B2CrNb2 (P4/mbm) by r2SCAN (remark: the magnetic order is undecided) => net magnetization 0.0 μB per atom
Ge2Pd3 (Cmcm) by r2SCAN => ΔH_f -0.4 eV/atom
strontium yttrate (SrY2O4) (Pnma), temperature: 700 by r2SCAN => lattice contribution to the thermal conductivity at 700 K, maximized over direction (Boltzmann equation, r2SCAN functional) 3.01 W/(m K), isotopically pure average lattice thermal conductivity at 700 K (r2SCAN, BTE) 2.05 W/(m K), relative weight of four-phonon processes in the scattering of heat-conducting phonons at 700 K (r2SCAN Boltzmann transport) 19.4 %, mean free path above which phonons carry half of the heat at 700 K (Boltzmann transport, r²SCAN) 7.8 nm, r2SCAN phonon thermal conductivity in the a direction at 700 K from Boltzmann transport theory 1.62 W/(m K), b-axis lattice thermal conductivity at 700 K from the Boltzmann transport equation with r2SCAN 3.01 W/(m K)
Ca4O6Pt (R-3c) by Boltzmann equation in the hybrid HSE06 => proportion of lattice thermal conductivity due to interband phonon tunnelling at 300 K (Boltzmann transport, HSE06) 15.41 %, highest-to-lowest directional ratio of lattice thermal conductivity κ_l at 300 K obtained by solving the BTE with HSE06 1.61, HSE06-BTE phonon thermal conductivity at 300 K, minimised over all directions 3.07 W/(m K), HSE06 mean relative line width of the phonon modes at 300 K from the Peierls-Boltzmann equation 2.49 %, HSE06 lattice thermal conductivity κ_lat at 300 K, averaged over x, y and z 3.7 W/(m K)
O6SbTaTi (Cc) by r2SCANh => volume 12 A^3/atom
CHf4N (I41md) by r2SCAN => incompressibility 194 GPa
thallium arsenic selenide (Tl3AsSe3) (Cm), (201) face by r2SCAN+rVV10 => γ_surf 0.3 J/m²
La3SbSe2 (C2/m) by r2SCAN, for the best-conducting or the mean polarisation => lowest plasmon energy for the most conductive or the average polarisation 1.50 eV
ordered Mg1.5Hg0.5Au (P4/mmm) by r2SCAN, for the best-conducting or the mean polarisation => lowest plasmon energy for the most conductive or the average polarisation 7.85 eV
AsIn3P2 (Cc), (010) face by r2SCAN => γ_surf 0.6 J/m²
Cs2SnSe3 (C2/m), (11-2) surface by r2SCAN+rVV10 => γ_surf 0.3 J/m²
AlBiCdTe (R3m) by derived from HSE06 and from r2SCAN's bands fitted to HSE06's (with spin-orbit coupling) => calculated band gap with SOC 0.08 eV
L12 MnNi3 (Pm-3m) by phonons alone in PBEsol, with the spins held in order, at 300 K => phonon contribution to the electrical resistivity at 300 K 5.82 μΩ cm, electron mean free path due to electron-phonon scattering at 300 K 19.7 nm [measured: resistivity 30 μΩ cm (ordered fcc, atomically ordered, before neutron irradiation)]
Ca6S5Se (C2/m) by Boltzmann equation in the hybrid HSE06 => highest-to-lowest directional ratio of lattice thermal conductivity κ_l at 300 K obtained by solving the BTE with HSE06 1.09, HSE06-BTE phonon thermal conductivity at 300 K, minimised over all directions 9.18 W/(m K), HSE06 mean relative line width of the phonon modes at 300 K from the Peierls-Boltzmann equation 0.78 %, HSE06 lattice thermal conductivity κ_lat at 300 K, averaged over x, y and z 9.48 W/(m K)
AgNdO2 (R-3m) by r2SCAN => crystal density 6.37 g/cm3, decomposition energy ΔE_d (compound minus competing phases) 21 meV per atom
CdZn4O5 (I-4m2) by ensemble Monte Carlo (on r2SCAN's valleys corrected by HSE06) (remark: still rising where the simulation ends) => peak electron drift velocity 2.50 10⁷ cm/s
CaO2Y2 (I4/mmm), wavelength: 1550, thickness: 10 by PBEsol => a* (+ red, − green) 15, color coordinate b* 55, chroma √(a*² + b*²) 57, solar-weighted absorptance of a planar surface 53 %, visible light transmittance of a film 10 nm thick 84 %, spectral bandwidth of optical hyperbolicity 0.05 eV
Ag2HgGeTe2S2 (C2) by HSE06 => calculated VBM–CBM gap 0.7 eV
Li2MgTiO4 (I-4m2) by r2SCAN+rVV10 => crystal density 3.55 g/cm3, decomposition energy ΔE_d (compound minus competing phases) 28 meV per atom, cohesion energy 5.59 eV/atom
η-Al2NNiTi3, (111) face, NSP calculation by r2SCAN => γ_surf 2.2 J/m²
gadolinium oxyselenide (Gd2O2Se) (P-3m1) by r2SCAN => volume 18 A^3/atom [measured: volume 17.81 Å³/atom (diffraction)]
CuNaSe2 (Pnnm) by r2SCANh => ΔH_f -0.6 eV/atom
titanium nitrate (Ti(NO3)4) (P21/c) by HSE06+D3 => net magnetization 0.0 μB per atom
Fe8Co2Ga (C2/m) by r2SCAN => volume 12 A^3/atom